GaAl3Sb4 (P-4m2, #115) | AM05 | volume 29.3 Å³/atom
Na2Cu2ZrO4 (C2/m) | HSE06 | mean electron effective mass 0.66 m_e
Nb2TiAu2 (I4/mmm), on the lattice of Nb2VAu2 | PBEsol | density of states within about 0.2 eV of the Fermi level 0.881 states/eV per atom | Drude plasma energy (mean over directions) 4.446 eV | Drude plasma energy (in the basal plane) 4.925 eV | Drude plasma energy (along c) 3.286 eV | resistivity times mean free path, ρλ (mean over directions) 10.20 10⁻¹⁶ Ω m² | resistivity times mean free path, ρλ (in the basal plane) 8.413 10⁻¹⁶ Ω m²
K4Cu4SeS3 (Imm2, #44), +2.4% biaxial strain in the (010) plane | r2SCAN | calculated band gap 0.69 eV
PbAg2Se2 (I4/mmm) | HSE06 | density 8.286 g/cm³ | mean distance to the nearest neighbour 2.887 Å | lattice constant a 4.025 Å | lattice constant c 14.37 Å | mean distance from the Pb site to its 8 nearest neighbours 3.299 Å
Nb2Cu (I4/mcm) | r2SCAN+rVV10 | density of states within about 0.2 eV of the Fermi level 0.805 states/eV per atom
LuIrSi3 (I4mm) | LDA (VWN) | density of states within about 0.2 eV of the Fermi level 0.265 states/eV per atom
NaIrS2 (R3m, #160) | r2SCAN+D3(BJ)-ATM | mean electronic relative permittivity 8.482 | long-wavelength refractive index (mean over directions) 2.912
BaSiN2 (I-42d, #122) | SCAN | volume 14.4 Å³/atom; vs expt.: BaSiN2 (Cmce): volume = 15.09 Å³/atom (150 K, diffraction)
BeZn3Te4 (R3m, #160), +6.75% shear strain between [1-100] and [0001] | r2SCAN | lowest optical phonon at the zone centre (negative if imaginary) 35.11 cm⁻¹ | mean electronic relative permittivity 7.618 | long-wavelength refractive index (mean over directions) 2.760
W3MoSe2Te6 (P3m1, #156), +2.4% uniaxial strain along [1-100], other dimensions held | rVV10 | energy relative to the unstrained cell 5.670 meV/atom | uniaxial stress, positive in tension 2.921 GPa
NbW2Si6 (C222, #21) | LDA | volume 13.5 Å³/atom
cesium hexafluoroaurate(V) (R-3, #148), -1% biaxial strain in the (10-10) plane | SOGGA11-X | calculated smallest direct gap 7.095 eV
Sb4AlP4As (I-4m2, #119), on the lattice of In4AlP4As | r2SCAN | lowest optical phonon at the zone centre (negative if imaginary) -103.6 cm⁻¹
Cu2GaBTe2Se2 (C2, #5) | HSE06 | highest zone-centre vibration of the computed cell 551.9 cm⁻¹ | energy of mixing from Cu2GaBSe4 and Cu2GaBTe4 in the I-4 structure 23.87 meV/atom
Ir4Sn3Pb5 (P-43m, #215) | optB86b-vdW | elastic Debye temperature 171.0 K
silver thioaluminate (P3m1, #156) | HSE06 | calculated band gap 2.84 eV; vs expt.: AgAlS2 (chalcopyrite, I-42d): band gap = 3.13 eV
Ba4NaCuO6 (C2/m, #12) | PBEsol (remark: doubtful) | hole mass (harmonic mean over directions) 1.161 m_e
MgRh3B (P63/mmc) | TASK | calculated band gap 0.00 eV
Cu2TiSnO6 (Pmm2, #25) | PBEsol (remark: not the ground state; doubtful: it includes the strain energy of another functional's geometry) | formation energy -1.49 eV/atom
cadmium dichloride (R-3m, #166) | rVV10 | volume 25.2 Å³/atom
Ca2La2Zn (Cmcm, #63) | optB88-vdW | volume 33.9 Å³/atom
ZnCdAt4 (P2221, #17) | HSE06 | volume 46.4 Å³/atom
In3Al3N5Sb (Cm, #8) | HSE06 | calculated band gap 0.00 eV